Simulation summary

Formula  Space group  Functional  Result  measured
Ca₂AgBiS₄  Fmm2  r2SCAN  C44 21.9 GPa; C55 34.7 GPa; C66 23.5 GPa  -
Ca₂CrSbO₆  P2₁/m  HSE06  max. abs. magnetic moment per Cr atom (within atomic spheres) 2.45 μ_B  Ca2CrSbO6 (P21/c): ordered moment 2.6 μB (for Cr, low-temperature neutron powder diffraction)